First-principles data

formula, symmetry, case, theory, remark, average volume per atom [Å³/atom], lab value
Sr2Se3, I41md, -, SOGGA, -, 27, -
L12 Ni3Pt, -, -2% (110) biaxial strain, PBEsol, -, 11, -
Si4GeC3, P-43m, -1.6% (001) biaxial strain, PBEsol, -, 12, -
Cs4TeSeS4, Cm, -, r²SCAN+D3(BJ)-ATM, -, 36, -
InSe, C2/m, -, SevenNet-0+D3(BJ) (machine-learned potential), -, 30, -
PdCo2Fe, P4mm, -, AM05, -, 12, -
ordered Sr0.5Ca0.5O, P4/nmm, "SL with (m, n) = (4, 4)", r2SCAN, -, 16, -
B19 IrMo, Pmma, -, SOGGA11, -, 15, volume = 14.64 Å³/atom (diffraction)
RuLaBa2O6, P-1, +0.5% (100) biaxial strain, PBEsol, not the ground state, 15, unstrained RuLaBa2O6 (P-1): volume = 15.59 Å³/atom (diffraction)
ordered Hg0.5Zn0.5S0.5Se0.5, Pmm2, -, r2SCAN, -, 24, -
Cu2ThSr2S5, C2/m, -, HSE06, -, 23, -
Ta2Nb3C2N3, P-6m2, -, r²SCAN+D3(BJ), -, 11, -
ZnGa2Se2, R-3m, -, PBEsol, -, 25, -
Ti6Nb2VZn3, Cmmm, -, vdW-DF-cx, -, 16, -
MoTi2HfN4, P3m1, -, revTPSS, -, 10, -
PbTe, P63/mmc, -, HSE06, -, 35, PbTe (Fm-3m): volume = 33.60 Å³/atom (diffraction)
V2IrC, R3m, -, HSE06, -, 11, -
V6SnGe, Pm-3, -, r²SCAN+D3(BJ), -, 14, -
Ge5C, P3m1, -, HSE06, -, 19, -
SnCu2Au2Sb, I4mm, -, HSE06, -, 19, -
In2Ga2PAs3, Pmm2, -, PET-OMAD-S (machine-learned potential), -, 25, -
Ti4Mn, I4/m, -, r2SCAN, -, 16, -
Au3Ta, P4/mmm, -, HISS, -, 17, -
Sr4GeTeI2, P2/m, -1.5% uniaxial strain along [100], PET-OMAD-S (machine-learned potential), -, 37, -
HfBaN2, P4/nmm, -, PET-OMat-S (machine-learned potential), -, 18, -
AlGa3O4, P1, -, PBEsol, -, 15, -
TiNb2Mg, P4/mmm, -, r²SCAN-L, -, 18, -
IrV2Ti, F-43m, -, vdW-DF-C09, -, 14, -
SrBaPCl, R3m, -, PET-MAD-S 1.6 (machine-learned potential), -, 33, -
Pt2SnS2Te3Se, Cm, -, HSE06+D3(BJ), doubtful: it relaxed to a cell whose proportions differ from the given one's by over 8%, 22, -
InGa5Te3Se3, Cm, -1% uniaxial strain along [010], PET-OMAD-S+D3(BJ) (machine-learned potential), -, 26, -
Au5La, P6/mmm, -, optB88-vdW, -, 22, -